Computed values

When AgScBr4 (space group R-3m) is calculated with PBE+D3(BJ), the density of states within about 0.2 eV of the Fermi level is 0.996 states/eV per atom.
When La3ScO6 (space group R3) is calculated with DFT-PBE, the formation energy is -3.33 eV/atom.
We ran MACE-MPA-0+D3(BJ) (machine-learned potential) on Al4Se3S (space group P3m1) and found that its shear modulus (Hill average) is 22.90 GPa, its Young's modulus (Hill average) is 57.61 GPa, its elastic constant C11 is 99.20 GPa, its elastic constant C12 is 34.72 GPa, its elastic constant C13 is 18.81 GPa and its elastic constant C33 is 45.84 GPa.
When MnCo₆Pt (space group P4/mmm, No. 123) (biaxial ε∥ = -0.75%, (100) plane) is calculated with MACE-MPA-0 (machine-learned potential), the energy relative to the unstrained cell is 1.013 meV/atom and the mean in-plane stress, positive in tension is -1.867 GPa.
We ran DFT-PBEsol on IrRhNiAl₃ (space group P3m1, No. 156) and found that its formation energy is -0.87 eV/atom.
We ran RPBE on 2H-AlN (remark: without LO-TO splitting) and found that its highest zone-center phonon is 710 cm-1. Experiment gives AlN (F-43m) a highest zone-centre phonon of 646 cm⁻¹ (film, infrared spectroscopic ellipsometry).
When rock-salt PbSe (space group Fm-3m) is calculated with rev-vdW-DF2, the volume is 29.4 Å³/atom. Experiment gives it a volume of 28.45 Å³/atom (120 K, diffraction).
When w-BN (space group P6₃mc, No. 186) is calculated with GFN1-xTB (tight binding) (remark: doubtful), the electron effective mass is 1.34 m_e.
When an atomically thin sheet of ordered In₀.₅Ga₀.₅Se is calculated with DFT-PBEsol (remark: without LO-TO splitting), the highest zone-center phonon is 267 cm-1.
When ordered Sn₀.₅Ge₀.₅Te (space group Pmn2₁, No. 31) is calculated with DFT (LDA) (remark: doubtful), the density of states within about 0.2 eV of the Fermi level is 0.042 states/eV per atom.
When HgTaO₃ (space group Pm3̄m, No. 221) is calculated with DFT-PBE, the density of states within about 0.2 eV of the Fermi level is 0.311 states/eV per atom, the shear modulus (Hill average) is 67.56 GPa, the Young's modulus (Hill average) is 182.0 GPa, the elastic constant C11 is 356.9 GPa, the elastic constant C12 is 119.4 GPa and the elastic constant C44 is 45.45 GPa.
We ran DFT-PBEsol on ordered Hf₀.₅Zr₀.₅O₂ (space group Pc, No. 7) (biaxial ε∥ = -1.5%, (001) plane) (remark: doubtful) and found that its electron effective mass is 1.96 m_e.
We ran non-SCC DFTB (tight binding) on Si5C3 (space group P-43m) (-1.5% biaxial strain in the (001) plane) and found that its volume is 14.7 Å³/atom.
We ran DFT-PBEsol on MnRh₃B₂C₂ (space group P6̄m2, No. 187) and found that its density of states within about 0.2 eV of the Fermi level is 0.277 states/eV per atom.
When Mg₂Zn₂STe₃ (space group Pmm2, No. 25) is calculated with DFT-r2SCAN, the volume is 28.3 Å³/atom.
When ferroelectric LiTaO3 (space group R3c) (-2.4% biaxial strain in the (0001) plane) is calculated with DFT-PBE, the static dielectric constant is 36.6. In experiments on unstrained LiTaO3 (R3c), the static permittivity is 41.
We ran PET-OMat-S (machine-learned potential) on Mn2NiAgAl4 (space group Pmmm) and found that its shear modulus (Hill average) is 55.00 GPa, its Young's modulus (Hill average) is 144.2 GPa, its Poisson's ratio (Hill average) is 0.311, its longitudinal speed of sound in a polycrystal is 5.866 km/s, its transverse speed of sound in a polycrystal is 3.071 km/s and its elastic Debye temperature is 427.6 K.
We ran DFT-PBEsol on beta-quartz GeO₂ (space group P6₂22, No. 180) and found that its lowest optical phonon at the zone centre (negative if imaginary) is -110.9 cm⁻¹ and its mean electronic relative permittivity is 2.776. Measurements on GeO2 (P42/mnm) find an electronic permittivity of 4.1 (in the basal plane).
When KBiS₂ (space group R3̄m, No. 166) is calculated with MACE-MPA-0+D3(BJ) (machine-learned potential), the elastic constant C44 is 29.80 GPa, the Poisson's ratio (Hill average) is 0.252, the longitudinal speed of sound in a polycrystal is 3.834 km/s, the transverse speed of sound in a polycrystal is 2.208 km/s and the elastic Debye temperature is 244.4 K.
When BaSrHf₂O₆ (space group Fm3̄m, No. 225) (biaxial ε∥ = +1.5%, (001) plane) is calculated with DFT-PBEsol, the energy relative to the unstrained cell is 7.194 meV/atom and the mean in-plane stress, positive in tension is 5.495 GPa.
When Cd₂AsBr (space group R3̄m, No. 166) is calculated with DFT-r2SCAN, the density of states within about 0.2 eV of the Fermi level is 0.187 states/eV per atom and the mean Fermi velocity is 5.321 10⁵ m/s.
When ZrTaAl₂ (space group P4/mmm, No. 123) is calculated with DFT-PBE, the volume is 18.0 Å³/atom.
We ran DFT-PBEsol on MnIn₂O₄ (space group Fd3̄m, No. 227) and found that its largest spin moment on one atom is 3.933 μB.
When wurtzite CdS (space group P63mc) is calculated with DFT-r2SCAN, the calculated smallest direct gap is 1.525 eV. Measurements on it find a band gap of 2.4 eV (bulk).